Within BLYP, L21 SnCo2Ti is found to have a volume of 14.7 Å³/atom. When SnCo2Ti (Fm-3m) is measured, the volume is 13.91 Å³/atom (diffraction). Within PBEsol, Nb2RuAl3 intermetallic [R-3m, #166] is found to have a volume of 15.3 Å³/atom. the platinum aluminum oxide PtAlO4 [Cmmm, #65] was studied in PBEsol, where its volume equals 9.9 Å³/atom. the indium aluminum phosphide InAlP2 [C2/m, #12] was studied in MS-B86bl, where its volume equals 18.5 Å³/atom.